At the HSE03 level, zirconium monosulfide (ZrS) in #129 (-1% biaxial strain in the (001) plane) shows a volume of 17.5 Å^3/atom. In the lab, unstrained ZrS (P4/nmm) shows a volume of 19.88 Å³/atom (diffraction).
At the PET-MAD-S 1.6 (machine-learned potential) level, SiGe2 in P-3m1 shows a volume of 21.9 Å^3/atom.
According to SOGGA11, Zn$_{3}$CdTe$_{4}$ in #38 has a volume of 34.2 Å^3/atom.
At the r2SCAN level, SrHfN$_{2}$ in #129 shows a volume of 16.6 Å^3/atom.
At the PET-OMat-S (machine-learned potential) level, MgAgInTe3 in Cm shows a volume of 35.0 Å^3/atom.
At the r2SCAN level, BaInAu$_{2}$Zn$_{2}$ in #12 shows a volume of 23.1 Å^3/atom.
At the SevenNet-l3i5 (machine-learned potential) level, LiAgCu in #156 shows a volume of 14.9 Å^3/atom.
At the mBEEF level, Mg$_{2}$CdO$_{3}$ in #164 shows a volume of 10.6 Å^3/atom.